Crystal  Symmetry  Case  Method  Remark  Result  measured
C2H6Mg  P21/c  -  HSE06+D3  -  volume per atom 8 Å3/atom  -
S2SbSc4  Cmcm, no. 63  -  PET-OMAD-S (machine-learned potential)  -  ΔHf -1.5 eV/atom  -
C2H9N11O8  C2/c, no. 15  at 1 GPa  r²SCAN+rVV10  -  directional harmonic mean hole mass ⟨1/mh*⟩⁻¹ 4.573 m_0  -
Co3Ir3TaW  Amm2, no. 38  at 5 GPa  DFT (r2SCAN)  -  volume per atom 13 Å3/atom  -
BNi6Sc2  Fm-3m, no. 225  +2.4% uniaxial strain along [110]  hybrid DFT (HSE06)  -  electronic density of states near the Fermi level (within about 0.2 eV) 0.455 states/eV per atom; energy difference ΔE with respect to the unstrained lattice -3.740 meV atom⁻¹; uniaxial tensile stress (negative in compression) -0.529 GPa  -
RuSi2Ti2  P4/mbm, no. 127  -  PET-OMAD-S (machine-learned potential)  -  ΔHf -0.8 eV/atom  -
ZnGaAlS4  I-4  at 1 GPa  DFT (r2SCAN)  -  unit cell dimension a 5.267 Å; lattice constant c 10.33 Å; volumetric mass density 3.365 g/cc; average nearest-neighbor distance 2.269 Å; shortest center-to-vertex distance in the S coordination polyhedron 2.254 Å; longest center-to-vertex distance in the S coordination polyhedron 2.331 Å  -
Ag3GeS4  Pmn21, no. 31  +1% uniaxial strain along [001]  DFT (r2SCAN)  -  electronic density of states near the Fermi level (within about 0.4 eV) 0.588 states/eV per atom; energy difference ΔE with respect to the unstrained lattice 0.394 meV atom⁻¹; uniaxial tensile stress (negative in compression) 0.596 GPa  -
ErNiSb  F-43m  on the lattice of ErNiBi  DFT (LDA)  -  net magnetic moment μ 0.9 μB per atom  -
copper aluminum sulfide  Pmn21, no. 31  -  DFT (PBEsol)  doubtful: two programs disagree under PBEsol  n(193 nm) 2.547; extinction coefficient at 193 nm 1.877  CuAlS2 (chalcopyrite, I-42d): refractive index 2.4
AlB5N3Sb3  Amm2, no. 38  -  rev-vdW-DF2  -  theoretical electronic band gap 0.0 eV  -
Cs2AgAuCl6  I4/mmm  +2.4% uniaxial strain along [001]  DFT (PBEsol)  without LO-TO splitting  maximum zone-center phonon frequency (no LO-TO splitting) 326 cm⁻¹  -
PdRu7Ge4  P-3m1  -  HISS  -  electronic density of states near the Fermi level (within about 0.4 eV) 0.246 states/eV per atom; spin polarisation in the vicinity of the Fermi level 34.66 %; largest atomic spin magnetic moment 2.323 Bohr magnetons  -
ClLaNiO6  P312, no. 149  -  DFT (PBEsol)  not the ground state  frequency of the lowest Γ-point optical mode (negative values denote imaginary frequencies) 121.8 cm⁻¹  -
Ca2Ir3As4  P4mm  on the lattice of Ca2Co3As4  hybrid DFT (HSE06)  -  theoretical electronic band gap 0.0 eV  -
N-niobium(V) oxide  -  +1.5% biaxial strain in the (100) plane  hybrid DFT (HSE06)  -  volume per atom 14 Å3/atom  unstrained Nb2O5 (C2/c): volume 11.91 Å³/atom (diffraction)
Ag2CaSn2Y  P-3m1, no. 164  -  PET-MAD-S 1.6 (machine-learned potential)  -  volume per atom 24 Å3/atom  -
Ca3CdS4  Pmmm, no. 47  -  GW (G0W0@r²SCAN)  -  theoretical electronic band gap 3.6 eV  -
RaPdCl6  R-3m  -  BEEF-vdW  -  elastic tensor component C13 13.80 GPa; elastic tensor component C33 56.93 GPa; elastic tensor component C44 10.48 GPa; isotropic Poisson ratio (VRH) 0.308; longitudinal acoustic velocity (polycrystalline average) 2.608 km s⁻¹; polycrystalline transverse sound velocity 1.373 km s⁻¹  -
Nb2Ge  I4/mmm  -  DFT (PBEsol)  -  elastic tensor component C13 116.0 GPa; elastic tensor component C33 363.4 GPa; elastic tensor component C44 80.73 GPa; isotropic Poisson ratio (VRH) 0.290; longitudinal acoustic velocity (polycrystalline average) 5.972 km s⁻¹; polycrystalline transverse sound velocity 3.249 km s⁻¹  -
Ga3In2P4Sb  R3m, no. 160  -3% uniaxial strain along [11-20]  PET-MAD-S 1.6 (machine-learned potential)  -  energy difference ΔE with respect to the unstrained lattice 6.565 meV atom⁻¹; uniaxial tensile stress (negative in compression) -2.898 GPa  -
defect chalcopyrite mercury indium selenide  -  -  DFT (PBEsol)  -  ΔHf -0.4 eV/atom  -
Cs2I6InSb  Fm-3m, no. 225  -  MACE-MPA-0 (machine-learned potential)  -  volume per atom 50 Å3/atom  -
GeMn4Te5  R-3m, no. 166  -  DFT (PBEsol)  not the ground state  ΔHf 0.0 eV/atom  -